DFT results

With DFT-r2SCAN, we obtain for the point defect Fe_Mn in ilmenite CoMnO3 (1 out of 8) (remark: doubtful) a max. atomic spin moment ms of 3.827 μB.
When NaAlF4 (Cmcm) is measured, the volume is 11.86 Å³/atom (293 K, diffraction). Calculations on sodium aluminum tetrafluoride (Cmcm, orthorhombic) with DFT-PBEsol yield an atomic volume of 12.0 Å3/atom.
With r2SCAN+rVV10, we obtain for TaNi6Ga (P-6m2, hexagonal) a D(E) averaged from about 0.4 eV below to about 0.4 eV above EF of 0.584 states/eV per atom.
Calculations on the (11-20) surface of CoOsF6 (R-3) (13.0 Å film) with r2SCAN+rVV10 yield a magnetization M of 0.72 μB/atom.
With DFT-PBEsol, we obtain for InGa3As2Sb2 (C2, monoclinic) a calculated gap between the highest occupied and lowest unoccupied levels of 0.000 eV.
With DFT (LDA), we obtain for a (100) slab of Mg2CdS2Se (Cmc21, orthorhombic) (12.3 Å thin film) an E_vac − E_CBM of 3.91 eV.
Calculations on ordered W0.625Mo0.375 (R32, rhombohedral) with MACE-MPA-0 (machine-learned potential) yield a Voigt–Reuss–Hill shear modulus of 66.19 GPa, a Young's modulus E in the Hill approximation of 183.0 GPa, an elastic stiffness coefficient c11 of 345.1 GPa, an elastic stiffness coefficient c12 of 205.0 GPa, an elastic stiffness coefficient c13 of 231.3 GPa and an elastic stiffness coefficient c33 of 315.4 GPa.
With SCAN+rVV10, we obtain for a (100) slab of Cs4RhO4 (I4/m, tetragonal) (17.2 Å thin film) (remark: not the ground state; doubtful: it includes the strain energy of another functional's geometry) a γ_surf of 0.48 J m-2.